Q: What does PBE give for fct FePt?
A: The atomic volume is 14 Å³/atom.
As measured, it has a volume of 13.80 Å³/atom (diffraction).

Q: What does HSE06@PBE give for GeSiO4 [P21/c] (+1% uniaxial strain along [100])?
A: The calculated electronic band gap is 4.7 eV.

Task: estimate the PET-OMAD-S (machine-learned potential) result for Ge3STe2 [P-3m1].
Answer: bulk modulus K 57 GPa

Task: estimate the vdW-DF-C09 result for K2AgF4 [I4/mmm] (+1.5% isotropic strain within the (110) plane).
Answer: mean density of states in a window of roughly ±0.2 eV centred on E_F 0.387 states/eV per atom, energy relative to the unstrained structure 1.244 meV/atom and average of the two in-plane principal stresses (tension taken as positive) 0.824 GPa

Task: estimate the rVV10 result for WMo3S8 [P-6m2] (-0.8% isotropic strain within the (0001) plane).
Answer: lowest optical-branch frequency at the BZ center (negative for an imaginary mode) 18.66 cm-1

Task: estimate the PET-MAD-S 1.6 (machine-learned potential) result for Ga2Al2GeO8 [C2/m] (-0.5% uniaxial strain along [010]).
Answer: atomic volume 10 Å³/atom

Q: What does r²SCAN give for ZnSnPbBr6 [P312] (at 8 GPa)?
A: The atomic volume is 27 Å³/atom.

Q: What does GW (G0W0 from PBE) give for zinc-blende BP (+1.2% isotropic strain within the (110) plane)?
A: The calculated electronic band gap is 1.9 eV.
Measurements on unstrained BP (F-43m) find a band gap of 2.0 eV (300 K).

Task: estimate the GFN1-xTB (tight binding) result for Sn3GeSi3 [Cm] ([001], [010] shear strain component = +2.25%).
Answer: energy relative to the unstrained structure 1.143 meV/atom and σ_shear 0.611 GPa

Q: What does GLLB-SC give for BaCaOSe [P4/mmm] (remark: doubtful)?
A: The directionally averaged hole effective mass (harmonic mean) is 1.227 m_0.

Q: What does PET-OMat-S (machine-learned potential) give for ZrTiV2O8 [C222] (-0.5% uniaxial deformation along [100])?
A: The atomic volume is 12 Å³/atom.

Q: What does HSE06@PBE give for TlAu3S2 [C2/m] (in the KAu3S2 lattice)?
A: The calculated minimum direct band gap is 1.656 eV.

Q: What does PET-OMAD-S+D3(BJ) (machine-learned potential) give for LaKO2 [P63/mmc] (at p = 1.5 GPa)?
A: The atomic volume is 21 Å³/atom.
Experimentally, LaKO2 (R-3m) at ambient pressure has a volume of 18.49 Å³/atom (diffraction).

Task: estimate the MACE-MPA-0 (machine-learned potential) result for Mo2Ti2CN3 [P3m1].
Answer: second-order elastic constant C44 80.12 GPa

Q: What does HSEsol give for InAl2Sb3 [P3m1] (at 1.5 GPa)?
A: The calculated minimum direct band gap is 1.481 eV.

Task: estimate the SevenNet-l3i5 (machine-learned potential) result for V3Mn3Sn2 [Amm2] (-0.8% biaxial strain in the (001) plane).
Answer: atomic volume 14 Å³/atom

Q: What does HSEsol give for Ge3Si [P-4m2] (-1% biaxial strain in the (100) plane)?
A: The calculated minimum direct band gap is 1.011 eV.

Q: What does PET-OMat-S (machine-learned potential) give for InAlPAs [R3m]?
A: The enthalpy of formation is -0.4 eV atom⁻¹.

Q: What does PBEsol give for α-TiO (+2% isotropic strain within the (001) plane)?
A: The mean density of states in a window of roughly ±0.2 eV centred on E_F is 0.422 states/eV per atom, the energy relative to the unstrained structure is 10.47 meV/atom and the average of the two in-plane principal stresses (tension taken as positive) is 7.726 GPa.

Task: estimate the PBE result for BaPbSn2O6 [P4/mmm].
Answer: second-order elastic constant C33 255.8 GPa, second-order elastic constant C44 80.37 GPa, ν_H 0.253, polycrystalline longitudinal elastic wave velocity v_l 5.638 km/s, S-wave velocity of the polycrystalline material 3.243 km/s and Debye temperature derived from elastic moduli 441.6 K

Task: estimate the PBE result for L12 ScAl3 [Pm-3m] (-1.5% isotropic strain within the (001) plane) (remark: without LO-TO splitting).
Answer: highest optical phonon frequency at Γ 345 cm-1

Task: estimate the PBEsol result for BaSrRu2O6 [Amm2].
Answer: mean density of states in a window of roughly ±0.2 eV centred on E_F 0.632 states/eV per atom

Q: What does PBE give for CaZrO2S [P4/mmm] (remark: doubtful)?
A: The directionally averaged hole effective mass (harmonic mean) is 1.671 m_0.

Q: What does PBE give for ZrSi3C2Ge2 [P3m1]?
A: The enthalpy of formation is 0.1 eV atom⁻¹.